DFT results

According to r2SCAN, a ZnAl2Rh2O7(11-20) slab (R3m) has a valence band maximum below the vacuum level of 5.02 eV. Experiment gives AgF (Fm-3m) a smallest direct gap of 4.63 eV (single crystal, direct transition at zone centre) and a band gap of 2.8 eV (4.8 K). At the HSE06 level, rocksalt AgF shows a calculated direct gap Eg^dir of 3.05 eV and a calculated energy gap including spin-orbit interaction of 1.31 eV. According to RPBE, Cu3Pt/Cu(111) at −2% strain, 150 °C has a minimum energy change for swapping with a second-layer atom of 0.13 eV and an adsorption energy of CO of -1.10 eV. At the r2SCAN level, the (110) surface of Cs2SnO3 (Cmcm) shows a valence band maximum below the vacuum level of 3.21 eV. According to r²SCAN+rVV10, BiThI7 (C2/m) has a magnetic moment of 0.00 μB/atom. At the r2SCAN level, AcRhN (P4/mmm) shows a ΔHf of -0.92 eV atom⁻¹. At the r²SCAN+rVV10 level, Ba11Te3S6F4 (R-3m) shows a calculated bandgap of 1.56 eV. According to r2SCAN, Pt8In2Po (P4/mmm) has a magnetic moment of 0.00 μB/atom. At the r²SCAN+rVV10 level, Cs2SiSe3 (C2/m) shows a ΔHf of -1.19 eV atom⁻¹. According to r²SCAN+rVV10, TiO(SeO4) (P4/n) has a magnetic moment of 0.00 μB/atom. According to r²SCAN+rVV10, a Ba2AuO2Br(011) slab (Immm) (different surface termination) (remark: perhaps lowered by a distortion) has an E_surf of 0.69 J/m^2. According to r2SCAN, SrSm4S5F5 (I4/mmm) has an average surface energy of the equilibrium crystal shape of 0.79 J/m^2, a relative area of the most exposed facet family in the Wulff construction of 50 %, a flatness of the equilibrium crystal habit of 1.31, an elongation of the Wulff shape of 1, a particle sphericity from the Wulff construction of 0.90 and a formation energy at a particle size of 5 nm of -3.162 eV atom⁻¹.